Calculated properties

Task: estimate the PBE+U result for BaMn3Fe4O12 in C2/m, No. 12.
Answer: magnetization M 0.2 μB per atom

Q: What does DFT (LDA) give for VTiO4 in Cmmm?
A: The magnetization M is 0.2 μB per atom.

Q: What does DFT (PBEsol) give for Sr2RuNbO6 in P4/mmm, No. 123?
A: The magnetization M is 0.1 μB per atom.

Q: What does DFT (r2SCAN) give for NaMnTlO3 in Fddd, No. 70?
A: The magnetization M is 0.0 μB per atom.

Task: estimate the rVV10 result for MnCoNiSi in F-43m, No. 216.
Answer: magnetization M 1.1 μB per atom

Task: estimate the DFT (LDA) result for MnPtAs in F-43m, No. 216 (in the MnPtSb lattice).
Answer: magnetization M 1.4 μB per atom

Task: estimate the DFT (r2SCAN) result for L10 CoPt (ferromagnetic (110) planes stacked antiferromagnetically).
Answer: magnetization M 0.0 μB per atom
Measurements on CoPt (P4/mmm) find a net moment of 1.2 μB/atom.

Task: estimate the DFT (LDA) result for NbV3O8 in Cmmm.
Answer: magnetization M 0.3 μB per atom

Task: estimate the revPBE result for L12 VPd3.
Answer: magnetization M 0.3 μB per atom

Task: estimate the PBE+D3(BJ) result for V2S3Se in P-6m2, No. 187 (biaxial ε_∥ = +3%, (0001) plane).
Answer: magnetization M 0.3 μB per atom

Task: estimate the PBE+U result for Na3FeO3 in P21/c.
Answer: magnetization M 0.0 μB per atom

Task: estimate the LDA (VWN) result for L12 Pd3Fe in Pm-3m (+2.4% biaxial strain in the (001) plane).
Answer: magnetization M 1.0 μB per atom
Measurements on unstrained Pd3Fe (Cu3Au type, Pm-3m) find a saturation moment per atom of 1.1 μB (polycrystal, atomically ordered, extrapolated to 0 K, magnetisation).

Q: What does DFT (PBEsol) give for Cd3MnAs2I2 in P3m1, No. 156?
A: The magnetization M is 0.6 μB per atom.

Task: estimate the DFT (LDA) result for B1 CeSb.
Answer: magnetization M 0.5 μB per atom
Measurements on it find a saturation moment per atom of 1 μB (field-aligned paramagnetic phase above the 1/3 plateau, single crystal, SQUID magnetometry).

Task: estimate the DFT (PBE) result for Fe3Pt2Ni7 in Pmmm, No. 47 (in the Fe3Co2Ni7 lattice).
Answer: magnetization M 1.1 μB per atom

Task: estimate the DFT (PBE) result for ReMoS3Se in P3m1, No. 156.
Answer: magnetization M 0.1 μB per atom

Task: estimate the DFT (PBEsol) result for MnFeCo3Ni3 in P-4m2, No. 115.
Answer: magnetization M 1.4 μB per atom

Q: What does DFT (PBEsol) give for CoNi4Pd5 in P-6m2 (on the lattice of CoNi4Cu5)?
A: The magnetization M is 0.6 μB per atom.

Task: estimate the DFT (PBE) result for Sr3Ru2SnO9 in P4/mmm, No. 123 (biaxial ε_∥ = -1%, (110) plane).
Answer: magnetization M 0.3 μB per atom

Q: What does TPSS give for PbFe2TiO6 in R3, No. 146?
A: The magnetization M is 0.0 μB per atom.

Task: estimate the DFT (PBEsol) result for HfCoNiSi2 in I-4m2, No. 119 (strained +1.2% in shear between [001] and [110]).
Answer: magnetization M 0.1 μB per atom

Q: What does DFT (r2SCAN) give for CrMnP2S6 in C2, No. 5 (biaxial ε_∥ = +1.5%, (001) plane)?
A: The magnetization M is 0.8 μB per atom.

Q: What does PBE+U give for Eu3Ag8B6 in Fmmm?
A: The magnetization M is 1.3 μB per atom.

Task: estimate the DFT (PBE) result for FeCoNi2 in Pmma, No. 51.
Answer: magnetization M 1.4 μB per atom